Computed values

GdFeO3-type ZrBaS3
functional: HSE06@PBE
calculated band gap: 2.03 eV
experiment: band gap 1.94 eV (powder)

hexagonal diamond Si (P63/mmc, hexagonal)
functional: PBE
calculated band gap: 0.45 eV
experiment: band gap 1.2 eV (4-layer polytype, optical transmission)